Computed values

With CAM-B3LYP, we obtain for ZnTe in F-43m (+1% uniaxial deformation along [111]) a calculated Eg of 4.7 eV. In experiments on unstrained ZnTe (F-43m), the band gap is 2.39 eV (2 K).
Calculations on YSc2AlN4 in Cmmm ((010)-plane biaxial strain: +1.2%) with PBEsol on HSE06 bands + SOC yield an isotropically averaged electron mobility μe at 300 K of 598.5 cm²/Vs, a directionally averaged electron mobility in the plane of the applied strain at T = 300 K of 675.3 cm²/Vs, an electron mobility μ⊥ (perpendicular to the strained plane, T = 300 K) of 445.0 cm²/Vs, a p-type carrier mobility at 300 K (orientational average) of 327.4 cm²/Vs, an average hole drift mobility in the plane of strain at 300 K of 388.2 cm²/Vs and a hole mobility perpendicular to the strained plane at 300 K of 205.8 cm²/Vs.
With PBEsol, we obtain for MoSi2-type Zr2Pd a Voigt–Reuss–Hill shear modulus of 52.11 GPa, an E_VRH of 138.5 GPa, an elastic stiffness c11 of 210.3 GPa, an elastic stiffness c12 of 98.79 GPa, an elastic stiffness c13 of 111.0 GPa and an elastic stiffness c33 of 162.2 GPa.
Calculations on Mg4Zn4Se3S5 in P1 with PBEsol yield an orientationally averaged effective hole mass (harmonic average) of 0.498 mₑ, a Voigt–Reuss–Hill shear modulus of 21.80 GPa, an E_VRH of 58.57 GPa, a frequency of the highest optical mode at Γ in the computed cell of 354.0 cm^-1, an energy of mixing ΔE_mix (reference states: MgZnS2 and MgZnSe2, both in space group Pna21) of 1.394 meV/atom and a Poisson's ratio from the Hill-averaged bulk and shear moduli of 0.343.
Calculations on MgIn3O in Pm-3m with PBEsol (remark: without LO-TO splitting) yield a highest Γ-point phonon frequency of 141 cm^-1.
Calculations on ZrNb2WP4 in Pmm2 with optB86b-vdW yield a volume per atom of 16 Å³/atom.
Calculations on tetragonal MnN (+3% uniaxial deformation along [110]) with WC yield a density of states N(E) averaged over approximately EF ± 0.4 eV of 0.439 states/eV per atom and a highest spin magnetic moment among all atomic sites of 3.103 μ_B. Experimentally, unstrained MnN (θ, tetragonally distorted rocksalt, I4/mmm) has an ordered moment of 3.3 μB (for Mn, 298 K, neutron powder diffraction).
Calculations on Rb2Li2TeSe in Imma (+2% uniaxial deformation along [001]) with r2SCAN yield a ΔE vs. the undeformed cell of 0.844 meV/atom and a uniaxial stress (+ tensile, − compressive) of 0.443 GPa.
Calculations on TaNb2B6 in R-3m with SCAN+rVV10 yield a density of states N(E) averaged over approximately EF ± 0.2 eV of 0.332 states/eV per atom.
With EAM (force field), we obtain for Au4Pd3 in I4/mmm a bulk modulus of 177 GPa.
With r2SCAN, we obtain for KLaS2 in R-3m (-1.5% uniaxial deformation along [1-100]) an average Poisson strain of 0.421 %.
Calculations on HfMgB4 in P6/mmm (1/1 SL) with PBEsol yield a volumetric mass density of 7.008 g/cc, an average nearest-neighbor distance ⟨dNN⟩ of 2.028 Å, a lattice parameter a of 3.101 Å, a lattice parameter c of 7.001 Å, an average distance d_avg from Mg to the 12 nearest atoms of 2.530 Å and an average distance d_avg from Hf to the 12 nearest atoms of 2.478 Å.